First-principles data

compound & space group & case & theory & result & observed \\
\hline
(1 0 1)-oriented PtW surface & P4/mmm & t$_{film}$ = 11.4 Å & DFT-PBEsol & work function φ 5.32 eV & - \\
Bi$_{3}$Pt$_{4}$La$_{4}$Sb & P$\bar{4}$3m & - & MACE-MPA-0+D3(BJ) (machine-learned potential) & bulk modulus B 94 GPa & - \\
(1 1 0)-oriented zinc-blende ZnS surface & - & t$_{film}$ = 7.6 Å & HSE06@PBE & ionization potential 6.88 eV & ionisation energy 7.5 eV ((110) face, photoemission) \\
sodium bismuth sulfide & R$\bar{3}$m & - & DFT-PBE & lattice constant a 4.070 Å; lattice constant c 20.46 Å; ρ 5.025 g/cm3; ⟨d$_{NN}$⟩ 2.879 Å; average distance between Na and its 6 nearest neighbours 2.954 Å & - \\